According to DFT (PBEsol), monoclinic Ag2GeHgSe2Te2 (C2) has a shear modulus (Hill average) of 13.78 GPa, a Young's modulus (Hill average) of 37.38 GPa, a highest zone-centre vibration of the computed cell of 249.5 cm⁻¹, a Poisson's ratio (Hill average) of 0.356, a longitudinal speed of sound in a polycrystal of 3.050 km/s and a transverse speed of sound in a polycrystal of 1.443 km/s.
At the r2SCAN meta-GGA level, tetragonal Al2Cu3Ti (P4/mmm) shows a volume of 13.3 Å³ per atom.
At the r2SCAN meta-GGA level, trigonal ordered Sc0.25Ga0.25Al0.5N (P3m1) (at 3 GPa) shows a volume of 11.5 Å³ per atom.
At the optPBE-vdW level, Fr2K2OCl2 (I4/mmm) shows a formation energy of -1.75 eV per atom.
At the DFT (PBEsol) level, tetragonal Mg2ScZn (P4mm) shows a phonon-limited resistivity at 300 K of 19.3 μΩ cm.
According to rVV10, tetragonal F4In3Tl (I4mm) has a formation energy of -1.81 eV per atom.
At the PET-OMAD-S (machine-learned potential) level, orthorhombic AuBr2Cl2K2 (Cmmm) (-0.5% biaxial strain in the (001) plane) shows an energy relative to the unstrained cell of 0.156 meV/atom and a mean in-plane stress, positive in tension of -0.166 GPa.
At the HSE06 hybrid DFT level, monoclinic Cd2PbSe4Zn (Pm) (+1.2% biaxial strain in the (001) plane) shows a longest distance from Zn to its first shell of neighbours of 2.594 Å and a strain normal to the (001) plane of -0.841 %.
At the TPSSh level, RbBrF6 (R-3m) (+1.5% biaxial strain in the (10-10) plane) shows a calculated band gap of 4.99 eV.
According to DFT (PBEsol), HgZnSe2 (Pmn21) (remark: without LO-TO splitting) has a highest zone-center phonon of 214 cm⁻¹.
At the DFT (PBEsol) level, YC8 (P6/mmm) shows a density of states within about 0.2 eV of the Fermi level of 0.183 states/eV per atom, a shear modulus (Hill average) of 112.6 GPa, a Young's modulus (Hill average) of 283.1 GPa, an elastic constant C11 of 771.7 GPa, an elastic constant C12 of 118.5 GPa and an elastic constant C13 of 38.77 GPa.
At the DFT (PBEsol) level, orthorhombic Cu2GeS3 (Imm2) shows a lowest optical phonon at the zone centre (negative if imaginary) of 68.18 cm⁻¹, a mean lattice thermal conductivity at 300 K of 9.483 W/(m K) and a mean lattice thermal conductivity at 300 K with a single isotope of each element of 9.608 W/(m K). Measurements on Cu2GeS3 (phase not stated) find a thermal conductivity of 1.2 W/(m K) (300 K, with excess Ge).
According to HSE06+D3(BJ), rhombohedral Bi2Se3 (R-3m) (+1.2% uniaxial strain along [11-20]) (remark: without LO-TO splitting) has a highest zone-center phonon of 190 cm⁻¹. In the lab, unstrained Bi2Se3 (rhombohedral alpha, R-3m) shows a highest zone-centre phonon of 172 cm⁻¹ (single crystal, Raman spectroscopy).
According to PET-OMat-S (machine-learned potential), orthorhombic Ag3NbS2Se2 (Cmm2) has a shear modulus (Hill average) of 13.27 GPa, a Young's modulus (Hill average) of 33.47 GPa, a Poisson's ratio (Hill average) of 0.261, a longitudinal speed of sound in a polycrystal of 3.001 km/s, a transverse speed of sound in a polycrystal of 1.706 km/s and an elastic Debye temperature of 183.6 K.
According to BLYP, AlP (P42/mnm) has a formation energy of -0.82 eV per atom. Measurements on AlP (F-43m) find a formation enthalpy of -39.8 kcal/mol, or -0.863 eV/atom (298 K).
At the HSE06 hybrid DFT level, rhombohedral CuGaO6W2 (R3) shows a formation energy of -1.38 eV per atom.
At the HSE06+D3(BJ) level, δ-GaSe (P63mc) (-1% uniaxial strain along [11-20]) shows a calculated band gap of 1.95 eV. Measurements on GaSe (P63mc) find a band gap of 3.0 eV (film, 2 layers, 77 K, scanning tunnelling spectroscopy).
At the rev-vdW-DF2 level, orthorhombic In3Ru6TaZr2 (Cmmm) (remark: doubtful: it includes the strain energy of another functional's geometry) shows a formation energy of -0.33 eV per atom.
At the r2SCAN meta-GGA level, rhombohedral BiBr6InRb2 (R3) shows a hole mass (harmonic mean over directions) of 0.233 m_e and a highest zone-centre vibration of the computed cell of 149.3 cm⁻¹.
According to DFT (PBEsol), Ta2WNi (P4/mmm) has a density of states within about 0.2 eV of the Fermi level of 0.940 states/eV per atom, a mean Fermi velocity of 3.243 10⁵ m/s, a shear modulus (Hill average) of 66.71 GPa, a Young's modulus (Hill average) of 183.1 GPa, an elastic constant C11 of 356.2 GPa and an elastic constant C12 of 208.9 GPa.
According to r2SCAN meta-GGA, AsTaO4 (I41/a) (remark: without LO-TO splitting) has a highest zone-center phonon of 778 cm⁻¹.
At the M06 level, rhombohedral ordered ZnS0.8Te0.2 (R3m) (at 1.5 GPa) shows a calculated smallest direct gap of 1.708 eV.
According to HSE06+D3, triclinic AlNaP2S5Se (P1) has a volume of 21.7 Å³ per atom.
At the r2SCAN meta-GGA level, cubic InRu2Ta (Fm-3m) shows a formation energy of -0.43 eV per atom.